Simulation summary

SevenNet-l3i5 (machine-learned potential) run on intermetallic Ru₂Cu₃Al₃ in P-6m2, #187 finished: volume = 15 Å³/atom
DFT (PBE) run on zirconium titanium oxide ZrTi₃O₈ in C2/m, #12, at 3 GPa finished: volume = 11 Å³/atom
DFT (PBEsol) run on scandium aluminum nitride Sc₃AlN₄ in Pmmm, #47 finished: volume = 11 Å³/atom
MACE-MPA-0 (machine-learned potential) run on Ga5Al2SbAs6 in R3m, at 8 GPa finished: volume = 22 Å³/atom
SevenNet-l3i5 (machine-learned potential) run on nickel monoboride in Pm-3m, #221 finished: volume = 8 Å³/atom [experiment: NiB (Cmcm): volume = 8.02 Å³/atom (diffraction)]
PET-OMat-S (machine-learned potential) run on barium scandium indium silicide BaScInSi₂ in Cmmm, #65 finished: volume = 25 Å³/atom
PET-MAD-S 1.6+D3(BJ) (machine-learned potential) run on Mo₂S₃Se in P3m1, #156, +1.2% uniaxial strain along [11-20] finished: volume = 19 Å³/atom
GFN1-xTB (tight binding) run on SiSn in Imm2, #44, +1% uniaxial strain along [100] finished: volume = 27 Å³/atom
PBE+D3 run on aluminum indium antimonide AlInSb₂ in R3m, #160 finished: volume = 33 Å³/atom
DFT (PBE) run on Zn₂SeTe in P3m1, #156 finished: volume = 27 Å³/atom
PBE+D3(BJ) run on VCl2 in C2/m, +1.5% biaxial strain in the (001) plane finished: volume = 21 Å³/atom
MACE-MPA-0 (machine-learned potential) run on titanium tantalum aluminum carbide Ti₃Ta₃Al₂C₄ in P3m1, #156 finished: volume = 13 Å³/atom
DFT (LDA) run on vacancy-ordered double perovskite cesium hexachloroplumbate(IV) finished: volume = 28 Å³/atom [experiment: volume = 31.38 Å³/atom (diffraction)]
PET-OMat-S (machine-learned potential) run on SbAlNAs in P3m1, #156 finished: volume = 21 Å³/atom
MACE-MPA-0 (machine-learned potential) run on PdPt₅GeSi₅ in Pmm2, #25 finished: volume = 15 Å³/atom
PBE+D3(BJ) run on TiPd4AlI2 in Imm2 finished: volume = 20 Å³/atom
DFT (PBE) run on CaMgAgN in F-43m finished: volume = 18 Å³/atom
DFT (r2SCAN) run on Ga₅As₄Sb in R3m, #160 finished: volume = 24 Å³/atom
DFT (PBEsol) run on CoF2 in P42/mnm, +1.6% biaxial strain in the (001) plane finished: volume = 12 Å³/atom [experiment: unstrained CoF2 (P42/mnm): volume = 11.69 Å³/atom (diffraction)]
DFT (PBEsol) run on hafnium tungsten carbide Hf₄WC₅ in R-3m, #166, -1% biaxial strain in the (0001) plane finished: volume = 12 Å³/atom
MACE-MPA-0 (machine-learned potential) run on L21 MnNi₂Sn, +2% uniaxial strain along [110] finished: volume = 14 Å³/atom [experiment: unstrained MnNi2Sn (Fm-3m): volume = 13.85 Å³/atom (diffraction)]
DFT (PBE) run on cubic STO, at 16 GPa finished: volume = 11 Å³/atom [experiment: SrTiO3 (Pm-3m) at ambient pressure: volume = 11.91 Å³/atom (diffraction)]
DFT (LDA) run on hcp iridium in P6₃/mmc, #194, +2% biaxial strain in the (0001) plane finished: volume = 14 Å³/atom [experiment: unstrained Ir (Fm-3m): volume = 14.15 Å³/atom (diffraction)]
PET-OMAD-S (machine-learned potential) run on ReO3-type tungsten(VI) oxide, +1% biaxial strain in the (001) plane finished: volume = 14 Å³/atom [experiment: unstrained WO3 (P21/c): volume = 13.24 Å³/atom (diffraction)]
DFT (PBE) run on beta-cobalt finished: volume = 11 Å³/atom [experiment: volume = 11.13 Å³/atom (291 K, diffraction)]
MACE-MPA-0 (machine-learned potential) run on tantalum niobium oxide TaNbO₄ in Cmmm, #65 finished: volume = 12 Å³/atom
DFT (PBEsol) run on In₆PNAs₄ in Pmm2, #25, +1.2% biaxial strain in the (001) plane finished: volume = 25 Å³/atom
DFT (LDA) run on wurtzite-derived zinc silicon nitride, -2% uniaxial strain along [001] finished: volume = 10 Å³/atom
DFT (PBE) run on AuSbTe2 in R3m, -1% biaxial strain in the (0001) plane finished: volume = 28 Å³/atom
DFT (LDA) run on tin magnesium oxide Sn₅MgO₆ in P4mm, #99, +0.75% biaxial strain in the (001) plane finished: volume = 17 Å³/atom
MS2 run on intermetallic LiPdGa₆ in P4/mmm, #123 finished: volume = 18 Å³/atom
DFT (r2SCAN) run on ZrV₅CN₅ in P3m1, #156, -1% biaxial strain in the (0001) plane finished: volume = 9 Å³/atom